First-principles data

Compound; Space group; Method; Remark; Result; lab value
Sc3Ga3Si; No. 44; r²SCAN; -; "worst-axis ρ_0λ 22.5 ×10⁻¹⁶ Ω m²; degree of spin polarization of the current 18 %"; -
Cs2RbPdF6; I4/mmm; r²SCAN; -; "electron effective mass m_n* (density of states) 17 m_0; N_C (300 K) 1.8e+21 per cm³; energy offset of the next same-spin conduction band 0.50 eV; valence band DOS mass 27 m_0; effective density of states in the valence band at 300 K 3.5e+21 per cm³; energy separation to the next valence band of the same spin 1.19 eV"; -
NaIrF5; C2/c; r²SCAN; Some of its fitted couplings may be false, so none of these values can be relied on; Weiss constant θ -3.7 K; -
Na4MgBr6; No. 9; r2SCAN+rVV10; -; volume per atom 30.6 A^3/atom; -
Bi3O3(PO4); No. 12; r²SCAN; -; E_form -1.74 eV per atom; -
Ba4Bi3MgO12; No. 229; r²SCAN; -; "reflectivity for light of wavelength 450 nm 18 %; reflectivity for light of wavelength 550 nm 15 %; reflectivity for light of wavelength 633 nm 14 %; reflectivity for light of wavelength 650 nm 13 %"; -
Ba2Pd6AlAs; No. 166; r²SCAN; metallic, and in good metals electrons carry most of the heat; "Pugh's ratio B/G 3.95; longitudinal elastic wave velocity (v_l) 3.87 km/s; S-wave velocity V_S 1.68 km/s; average sound velocity 1.90 km/s; θ_D 202 K; minimum phonon thermal conductivity 0.51 W m-1 K-1"; -
CsTe2O6; No. 166; r²SCAN; -; "V_zz at the Cs nucleus -0.87 ×10²¹ V/m²; asymmetry parameter η of the Cs EFG tensor 0.00; modulus of the cesium nuclear quadrupole coupling e²Qq/h 0.072 MHz; position of the highest-frequency peak in the cesium NQR spectrum 0.015 MHz"; -
NiTi6N3; No. 11; r²SCAN; -; "real part of the dielectric constant at a wavelength of 633 nm 2.0; imaginary part of the dielectric constant at a wavelength of 633 nm 20"; -
Sr2Ta5O9; No. 123; r²SCAN; -; "daylight transmission at 10 nm thickness 57 %; spectral extent of optical hyperbolicity 0.62 eV; absorptive part ε_2 of the interband dielectric function averaged from 800 to 2500 nm 7.0"; -
MnNiPdPt; Pmmm; r²SCAN; -; "stiffness matrix element C44 115 GPa; stiffness matrix element C55 116 GPa; stiffness matrix element C66 119 GPa"; -
KSrBr3; No. 148; r2SCAN+rVV10 shifted to the HSE06 gap; -; "n_∞ 1.65; ion-clamped dielectric constant 2.71; index of refraction n for 589 nm light 1.67; double refraction at long wavelengths 0.007; birefringence Δn at 589 nm 0.008; Abbe coefficient 37"; -
Fe3Ir; No. 225; r2SCAN + spin-orbit coupling; -; Ir orbital moment for magnetization along the a axis 0.079 μB; -
ordered ZnGe0.5Si0.5N2; No. 82; r²SCAN; -; "effective mass of holes in the a–b plane 1.5 m_0; m_h* (∥ c) 1.9 m_0"; -
ordered K0.25Na0.75CdF3; No. 204; r2SCAN + spin-orbit coupling; -; "spin splitting of the valence band 0.00 meV; spin-splitting coefficient α_VB 0.00 eV Å; spin splitting Δ_CB 0.00 meV; spin-splitting parameter α of the conduction band 0.00 eV Å"; -
RbTl2Zn2F7; I4/mmm; r2SCAN shifted to the HSE06 gap; -; "n_∞ 1.74; ion-clamped dielectric constant 3.04; index of refraction n for 589 nm light 1.77; double refraction at long wavelengths 0.009; birefringence Δn at 589 nm 0.011; Abbe coefficient 33"; -
FeZnAl2; No. 123; r²SCAN; -; "nearest-neighbour Fe–Al distance 2.50 angstrom; nearest-neighbour Zn–Al distance 2.66 angstrom"; -
PuNi3; No. 166; r²SCAN; -; volume per atom 14.0 A^3/atom; volume 14.64 Å³/atom (diffraction)
Zr2MoAl; No. 123; r²SCAN; -; "imaginary dielectric function ε_2 (interband only) at 0.5 eV 47; imaginary dielectric function ε_2 (interband only) at 0.75 eV 35; imaginary dielectric function ε_2 (interband only) at 1 eV 28; imaginary dielectric function ε_2 (interband only) at 1.25 eV 22; imaginary dielectric function ε_2 (interband only) at 1.5 eV 24; imaginary dielectric function ε_2 (interband only) at 2 eV 23"; -
BaCe3S6; No. 11; HSE; -; theoretical E_g 0.78 eV; -
CsK2HgBr5; No. 71; HSE; -; theoretical E_g 2.41 eV; -
SrLa2SnN4; No. 63; HSE; -; theoretical E_g 1.54 eV; -
CsLiUTe3; No. 63; r2SCAN+rVV10; -; E_form -1.21 eV per atom; -
Sc2AlGe2; No. 12; r²SCAN; -; absorptive part ε_2 of the interband dielectric function averaged from 800 to 2500 nm 34; -
AgBr4Cl; No. 2; r2SCAN+rVV10; -; "nearest-neighbour Br–Cl distance 2.32 angstrom; closest Br–Br contact distance 2.39 angstrom; nearest-neighbour Ag–Br distance 2.78 angstrom"; -
BaMgBiSb; No. 139; r2SCAN+rVV10; -; "absorption cross section per unit volume of a small sphere in water from 400 to 700 nm 8.8 μm²/μm³; absorption cross section per unit volume of a small sphere in water from 700 to 1350 nm 17 μm²/μm³"; -
Ba3Sr2Ca4Mg3Si6O24; P3; r²SCAN; -; "m_e* (∥ ab) 0.41 m_0; m_e* along c 0.52 m_0"; -
BaN2; No. 15; r²SCAN; -; "average QTAIM atomic volume of Ba 25.5 Å^3; average QTAIM atomic volume of N 15.1 Å^3"; -
K2Fe(TeO4)2·2H2O; No. 2; r2SCAN+U; -; theoretical E_g 1.09 eV; -
ScMo6S8; No. 148; r²SCAN; -; B_0 96 GPa; -
BaAgF5; P-1; r²SCAN; -; "stiffness matrix element C24 -7.6 GPa; stiffness matrix element C25 0.8 GPa; stiffness matrix element C26 9.2 GPa; stiffness matrix element C34 13.4 GPa; stiffness matrix element C35 -0.7 GPa; stiffness matrix element C36 -0.2 GPa"; -
La4RhGa12; No. 229; r²SCAN; -; "real part of the dielectric constant at a wavelength of 633 nm -5.3; imaginary part of the dielectric constant at a wavelength of 633 nm 31"; -